Calculated properties

When Rb2GeBr3Cl2I (Cm) is calculated with PET-OMat-S (machine-learned potential), the volume is 36.0 Å3/atom. We ran r2SCAN on Fe4Ga3Ge (R3) and found that its N(E) within ~0.2 eV of E_F is 0.525 states/eV per atom, its spin polarization near the Fermi level is -50.35 % and its maximum local spin moment is 2.327 Bohr magnetons. When PtPd2Zn6 (C2/m) (-1.5% biaxial strain in the (001) plane) is calculated with r2SCAN+SOC, the N(E) within ~0.2 eV of E_F is 0.248 states/eV per atom. When Lu6TeO12 (R-3) is calculated with r2SCAN, the conduction-band effective mass is 0.65 m₀. When Ga3AlNAs3 (P3m1) is calculated with PET-OMat-S (machine-learned potential), the bulk modulus K is 70 GPa. We ran HSE06 on Sr6IrO (P-31m) (lattice fixed to that of Ba6IrO) (remark: doubtful: the average over energy may be far from the value at the Fermi level itself, and can even change the other way) and found that its N(E) within ~0.2 eV of E_F is 0.615 states/eV per atom. We ran PET-OMAD-S (machine-learned potential) on LiAgGa2Sn2Se8 (Imm2) and found that its lowest zone-center optical phonon frequency (negative if imaginary) is 42.68 1/cm. We ran mBEEF on Y2MnS4 (Fd-3m) and found that its harmonic mean of the directional hole effective masses is 0.587 m₀ and its maximum local spin moment is 4.482 Bohr magnetons. We ran r2SCAN+D3(BJ)-ATM on C12H12S4 (P21/c) (at 0.5 GPa) and found that its volume is 9.8 Å3/atom. In the lab, C12H12S4 (P21/c) at ambient pressure shows a volume of 10.66 Å³/atom (296 K, diffraction). We ran LDA on Co8TiMn3Ga4 (Pm-3m) (remark: doubtful: it includes the strain energy of another functional's geometry) and found that its ΔE_f is -0.32 eV atom⁻¹. We ran PET-OMat-S (machine-learned potential) on Na2CdMnCl6 (R3) and found that its bulk modulus K is 32 GPa. We ran r2SCAN on Mn2Al (I4/mmm) (-1% isotropic strain within the (110) plane) and found that its a is 2.769 Å, its lattice constant c is 8.713 Å, its volumetric mass density is 6.803 g cm⁻³, its average nearest-neighbour interatomic distance is 2.374 Å, its distance from aluminum to the closest atom in its first coordination shell is 2.481 Å and its longest Al–neighbour distance in the first coordination sphere is 2.813 Å.